Simulation summary

monoclinic LiNaNbO6Ta in C2 was studied in DFT (PBEsol), where its average distance d_avg from Li to the 4 nearest atoms equals 2.036 Å and its average distance d_avg from Na to the 4 nearest atoms equals 2.341 Å.

A neutral Pt vacancy in PtNi2 in Immm (27-atom cell, Pt-rich) was studied in PET-OMat-S (machine-learned potential), where its formation enthalpy equals 1.84 eV.

Within DFT (PBEsol), P substituting for Si (next to 4 Si) in GeSi2 in P3m1 (1 in 16) (remark: doubtful: the moment doesn't fit the electron count, so bands are partly filled on this k-mesh) is found to have a calculated electronic gap between occupied and empty levels of 0.000 eV.

Within DFT (PBE), monoclinic Al4Co2CuNiRu4 in C2/m is found to have a volume per atom of 12.8 Å3/atom.

Within DFT (PBEsol), a (311)-cut slab of gold (thickness ≈ 12 Å, Fe substituted for the outermost Au) is found to have a DOS near E_F (about ±0.2 eV) of 0.812 states/eV per atom, a spin polarization around the Fermi energy of -54.93 % and a maximum site-projected spin moment of 3.079 Bohr magnetons.

As measured, InSb (F-43m) has a volume of 34.12 Å³/atom (diffraction). zincblende indium(III) antimonide was studied in SevenNet-0 (machine-learned potential), where its volume per atom equals 36.5 Å3/atom.

Experiment gives the (110) surface of GaSb (F-43m) an ionisation energy of 4.76 eV (single crystal, (110) face, photoelectric threshold). Within HSE06 hybrid DFT, the (110) surface of zinc-blende GaSb in F-43m (8.8 Å film) is found to have an ionization potential of 4.94 eV.

The (10-10) surface plane of hexagonal CrGeNb in P-62m (slab thickness = 17.4 Å) was studied in DFT (PBEsol) (remark: doubtful), where its DOS near E_F (about ±0.2 eV) equals 0.737 states/eV per atom.

Within PBE+D4, a substitutional Cl impurity at the O site (Cl_O) (next to 1 Ga) in rhombohedral GaO4TlZn in R3m (1 of 16 replaced) (remark: doubtful: it includes the strain energy of another functional's geometry) is found to have a substitutional energy of 2.15 eV.

The (10-10) surface of SrMg2FeH8 in P-3m1 (3.9 Å film) was studied in HSE06 hybrid DFT (remark: doubtful), where its calculated energy band gap equals 3.76 eV.

Measurements on LaTaO4 (Cmc21) find a volume of 13.72 Å³/atom (diffraction). Within WC, tetragonal lanthanum tantalate in I-4m2 is found to have a volume per atom of 16.1 Å3/atom.

An isolated sheet of MnP2Se6Sn was studied in DFT (PBE), where its calculated energy band gap equals 0.68 eV.

The (001) surface plane of gamma-NOTa (slab thickness = 6.4 Å) was studied in PET-MAD-S 1.6 (machine-learned potential), where its E_surf equals 1.19 J/m².

The (111) surface of L12 Pt3Ni in Pm-3m (9.0 Å film) was studied in DFT-LDA (remark: not the ground state; doubtful: it includes the strain energy of another functional's geometry), where its E_surf equals 2.41 J/m².

Experiment gives bulk SiO2 (P42/mnm) an optical gap of 8.75 eV (single crystal, 290 K, optical absorption threshold). The (110) surface plane of stishovite (silicon dioxide) in P4_2/mnm (slab thickness = 14.8 Å) was studied in HSE06@PBE, where its calculated energy band gap equals 6.00 eV.

Within DFT (PBEsol), a neutral Zr vacancy defect (Vac_Zr) in monoclinic Si2TiZr in P2_1/m (calculated in a cell of 32 atoms) is found to have an average outward breathing displacement of the defect's nearest neighbours of -0.105 Å and a maximum host-atom displacement Δr_max of 0.149 Å.

Neutral antisite Sc on the In sublattice (Sc_In) in rhombohedral InO4ScZn in R3m (28-site supercell, all Δμ = 0 relative to the elemental phases) was studied in DFT (PBE), where its formation enthalpy equals -4.48 eV.

The (010) surface plane of orthorhombic nickel monosilicide in Pmmn (slab thickness = 9.8 Å) was studied in r2SCAN meta-GGA (remark: doubtful: it includes the strain energy of another functional's geometry), where its E_surf equals 1.80 J/m².

Within r2SCAN+D3(BJ), a neutral Se vacancy (site 2 of 4) in NbW3Se8 in Pmm2 (24-atom cell) is found to have a DOS near E_F (about ±0.4 eV) of 0.180 states/eV per atom.

Within PBE+D3(BJ), a sheet of Ga2TeSe in P3m1 (1 layer) is found to have a heat of formation of -0.34 eV/atom.

As measured, bulk GeLi2PbS4 (tetragonal, I-42m) has a band gap of 2.41 eV. The (100) surface plane of tetragonal GeLi2PbS4 in I-42m (slab thickness = 6.5 Å) was studied in HSE06@PBE, where its calculated energy band gap equals 2.77 eV.

Within r2SCAN+D4, hexagonal Ga2SSe in P-6m2 is found to have a volume per atom of 23.1 Å3/atom.

Within MACE-MPA-0 (machine-learned potential), trigonal AlCu2InSe4 in P-3m1 is found to have a volume per atom of 24.8 Å3/atom.

cubic As3Ge in Im-3m was studied in MACE-MPA-0 (machine-learned potential) (remark: doubtful: the cell and its end members may not have kept one structure), where its ΔE_mix vs. Pm-3m Ge and Pm-3m As equals -33.77 meV atom⁻¹.

Within PET-OMat-S (machine-learned potential), the (10-10) surface of PbSn2SSe2 in P-3m1 (7.3 Å film) is found to have an E_surf of 0.27 J/m².

cubic Br3Ca4ISi in P-43m was studied in HSE06 hybrid DFT, where its calculated energy band gap equals 1.08 eV.

hexagonal AuCuSn2 in P-6m2 was studied in DFT (PBEsol) (remark: doubtful), where its DOS near E_F (about ±0.4 eV) equals 0.313 states/eV per atom.

Within LDA+U, an isolated sheet of β-H2NiO2 (3 monolayers) is found to have a CBM depth below vacuum of 1.35 eV.

The (10-10) surface plane of trigonal Ge3Ni2 in P-3m1 (slab thickness = 7.0 Å) was studied in SevenNet-l3i5 (machine-learned potential), where its E_surf equals 0.76 J/m².

The (100) surface plane of tetragonal CaMnSi in P4/nmm (slab thickness = 9.8 Å) was studied in DFT-LDA, where its DOS near E_F (about ±0.2 eV) equals 0.832 states/eV per atom, its spin polarization around the Fermi energy equals -5.76 % and its maximum site-projected spin moment equals 2.241 Bohr magnetons.

Within SevenNet-l3i5 (machine-learned potential), PtPdGeSi in Pmc21 is found to have a heat of formation of -0.53 eV/atom.

Within DFT (PBE), the (110) surface plane of tetragonal NiRu in P4/mmm (slab thickness = 9.2 Å) is found to have a DOS near E_F (about ±0.2 eV) of 1.601 states/eV per atom.